With HSE06, we obtain for S substituting for O (5-fold site) in BaAl2O4 (P6322) (1 in 24) a calculated widest gap near the Fermi level of 5.289 eV and a calculated gap between filled and empty levels of 5.289 eV. In the lab, BaAl2O4 (P63) shows an optical gap of 6.5 eV (roughly, at 10 K, by ultraviolet excitation spectroscopy, on a powder).
Calculations on Zn2Hg2CdTe5 (I-4m2) with PBEsol yield an elastic constant C44 of 23.64 GPa, a Poisson's ratio (Hill average) of 0.330, a longitudinal speed of sound in a polycrystal of 3.174 km/s, a transverse speed of sound in a polycrystal of 1.598 km/s and an elastic Debye temperature of 168.6 K.
Calculations on the (100) surface of MoSi2-type Au2Al (I4/mmm) (11.7 Å film) with vdW-DF-cx yield a work function of 4.47 eV.
Calculations on a neutral N interstitial in La2PdAgGe2 (P-6m2) (24-atom cell, from the pure elements) with PBEsol yield a defect formation energy of -0.92 eV.
With PBEsol, we obtain for the AgMn2Hf3(1 1 0) surface (P4/mmm) (8.8 Å slab) a surface energy of 2.13 J/m2.
With optPBE-vdW, we obtain for the (101) surface of Y4Sc3 (I4/mmm) (10.2 Å film) a work function of 3.29 eV.
With HSE06, we obtain for a Hf dopant on a La site (Hf_La) in La2Sr2O5 (Cmce) (site fraction 1/8) (remark: doubtful: it includes the strain energy of another functional's geometry) a substitution energy of 1.59 eV.
With r2SCAN, we obtain for Zn substituting for Cu (site 4 of 4) in Co2PtCu4Al3 (P3m1) (1 in 12) a density of states within about 0.4 eV of the Fermi level of 0.472 states/eV per atom, a spin polarisation near the Fermi level of -23.27 %, a net spin moment of the cell of 10.1 μB and a largest spin moment on one atom of 1.829 μB.
With r2SCAN, we obtain for a Ge dopant on a P site (Ge_P) in Sn2HgMgP4 (I-4) (site fraction 1/16) a lattice constant a of 5.903 Å, a lattice constant c of 11.67 Å, a mean distance from the doped site to its 4 nearest neighbours of 2.623 Å and a change in volume per atom of 0.808 %.
With vdW-DF3-opt1, we obtain for I substituting for Br in Rb2SeBr4 (I4/mmm) (1 in 16) a calculated widest gap near the Fermi level of 1.536 eV and a calculated gap between filled and empty levels of 1.536 eV.
Calculations on a neutral H interstitial (H_i) in SnThK2Se4 (P2/m) (32-atom host supercell) with HSE06 (remark: doubtful) yield a net spin moment of the cell of 1 μB.
Calculations on a Cd dopant on a Nb site (Cd_Nb) in niobium arsenide (I41md) (site fraction 1/18) with r2SCAN yield a lattice constant a of 3.471 Å, a lattice constant c of 11.83 Å, a mean distance from the doped site to its 6 nearest neighbours of 2.734 Å and a change in volume per atom of 1.299 %.
Calculations on the Zn2Rh2Mg(1 0 0) surface (P4/mbm) (6.9 Å slab) with PBEsol yield a density of states within about 0.2 eV of the Fermi level of 0.539 states/eV per atom.
With RS-DDH, we obtain for a neutral Sb vacancy in K2LiSb (Cmcm) (32-atom cell) (remark: doubtful) a calculated widest gap near the Fermi level of 0.653 eV and a calculated gap between filled and empty levels of 0.653 eV.
Calculations on NiCoFeMn (P3m1) with PBEsol (remark: without LO-TO splitting) yield a top optical phonon of 342 cm-1.
With HSE06, we obtain for the Pd6SiSb2(10-10) surface (P-62m) (18.1 Å slab) a calculated band gap of 0.00 eV.